Calculated properties

InSiSe₃ (R3̄) by r2SCAN+rVV10 → cell volume per atom 25.0 Å³ per atom
Mn₃CoSi₆ (P4̄c2) by DFT-r2SCAN → magnetic moment per atom 0.20 Bohr magnetons per atom
(100)-oriented Cu₆Au₃Ge surface (P2₁/m) by DFT-r2SCAN → E_surf 1.10 J/m^2
K2GeSiS4 (Pmn21) by DFT-HSE06 → magnetic moment per atom 0.00 Bohr magnetons per atom
Cd2Si2AsP3 (C2), (30-1) surface by DFT-r2SCAN → E_surf 0.77 J/m^2
ordered MgTe₀.₅Se₀.₅ (I4̄2d), substitutional arsenic impurity at the selenium site by the study of a defect (r2SCAN, against HSE06's band edges) → defect formation energy E_f (EF at midgap, most favorable chemical potentials) 0.88 eV
ordered K₀.₅Li₀.₅Ge₂SiP₃ (Pm) by the study of doping limits (r2SCAN, against HSE06's band edges) → lowest Fermi level attainable by p-type doping, referenced to the VBM 1.06 eV, EC − EF at the n-type doping limit 0.95 eV, min(n-type doping limit below CBM, p-type doping limit above VBM) 0.95 eV
LaNbO₄ (I4₁/amd) by DFT-r2SCAN → cell volume per atom 16.5 Å³ per atom [observed: LaNbO4 (C2/c): volume = 13.85 Å³/atom (diffraction)]